DFT results

compound	space group	system	theory	remark	result	observed
TiNF	P4/nmm	wavelength: 850, thickness: 1500, diameter: 30, bias: 3, gap: HSE06, bands: hse06	a photodiode's simulation (drift-diffusion, with HSE06's gap and carriers and r²SCAN+rVV10's spectrum)	-	quantum efficiency η at λ = 850 nm 0.00 %	-
V5S8	C2/m, monoclinic	-	r²SCAN	the magnetic order is undecided	maximum magnetic moment on an individual atom 1.57 Bohr magnetons; saturation magnetisation μ_0M_s 0.06 T	ordered moment = 1.5 μB (for V, neutron diffraction)